{"formula": "trigonal Nb2W3Mo4", "sg": "No. 164", "xc": "WC", "calculated band gap [eV]": 0.00}
{"formula": "cubic Rh7Cd", "sg": "No. 225", "xc": "N12", "density of states within about 0.2 eV of the Fermi level [states/eV per atom]": 1.278, "shear modulus (Hill average) [GPa]": 118.2, "Young's modulus (Hill average) [GPa]": 303.7, "elastic constant C11 [GPa]": 344.4, "elastic constant C12 [GPa]": 181.6, "elastic constant C44 [GPa]": 151.7}
{"formula": "monoclinic CuV2Se6", "sg": "No. 12", "xc": "PBEsol+DMFT", "largest lasting moment of a d shell in the paramagnet [μB]": 0.237, "largest instantaneous moment of a d shell [μB]": 1.832, "mass enhancement of the quasiparticles": 1.157}
{"formula": "rhombohedral CrMnCo4Al2", "sg": "No. 166", "xc": "HSE12", "net magnetic moment [μB/atom]": 1.41}
{"formula": "monoclinic C12H16CdN2O8", "sg": "No. 12", "xc": "r2SCAN+D3(BJ)", "volume [Å³/atom]": 9.4, "measured": "volume 9.86 Å³/atom (293 K, diffraction)"}
{"formula": "orthorhombic CoPtNi3Al3", "sg": "No. 38", "xc": "HSE06", "volume [Å³/atom]": 11.9}
{"formula": "tetragonal CoNi6Sb", "sg": "No. 123", "xc": "AM05", "net magnetic moment [μB/atom]": 0.52}
{"formula": "Au4In3Sn3Sb2", "sg": "R3m", "case": "-0.5% biaxial strain in the (0001) plane", "xc": "r²SCAN", "density of states within about 0.4 eV of the Fermi level [states/eV per atom]": 0.407, "energy relative to the unstrained cell [meV/atom]": 0.180, "mean in-plane stress, positive in tension [GPa]": -0.255}
{"formula": "La4CuO7", "sg": "C2/m", "case": "+0.8% uniaxial strain along [100]", "xc": "r²SCAN", "density of states within about 0.4 eV of the Fermi level [states/eV per atom]": 0.063, "energy relative to the unstrained cell [meV/atom]": 0.334, "uniaxial stress, positive in tension [GPa]": 1.026}
{"formula": "KZnN3O6", "sg": "R3", "case": "on the lattice of KCdN3O6", "xc": "SevenNet-l3i5 (machine-learned potential)", "remark": "doubtful: a control may not isolate what it is meant to, or may not be quite as described", "bulk modulus [GPa]": 12}
{"formula": "monoclinic RbSeO2F", "sg": "No. 11", "case": "+1.6% (001) biaxial strain", "xc": "HSE06", "lattice constant a [Å]": 4.733, "lattice constant b [Å]": 6.431, "lattice constant c [Å]": 7.551, "density [g/cm³]": 3.276, "mean distance to the nearest neighbour [Å]": 1.963, "shortest distance from F to its first shell of neighbours [Å]": 1.862}
{"formula": "monoclinic SbP (antimony phosphide)", "sg": "No. 12", "xc": "PBEsol", "density of states within about 0.2 eV of the Fermi level [states/eV per atom]": 0.230, "mean Fermi velocity [10⁵ m/s]": 9.675}
{"formula": "ReRu3", "sg": "P63/mmc", "xc": "SevenNet-0 (machine-learned potential)", "bulk modulus [GPa]": 326}
{"formula": "Ag3Pd5", "sg": "Cm", "xc": "r²SCAN", "volume [Å³/atom]": 15.7}
{"formula": "hexagonal HgCu5", "sg": "No. 189", "xc": "r²SCAN", "lattice constant a [Å]": 4.605, "lattice constant c [Å]": 4.254, "density [g/cm³]": 11.02, "mean distance to the nearest neighbour [Å]": 2.575, "shortest distance from Hg to another atom [Å]": 2.659}
{"formula": "Mo2OsTe4", "sg": "P-1", "xc": "HSE06", "formation energy [eV/atom]": -0.34}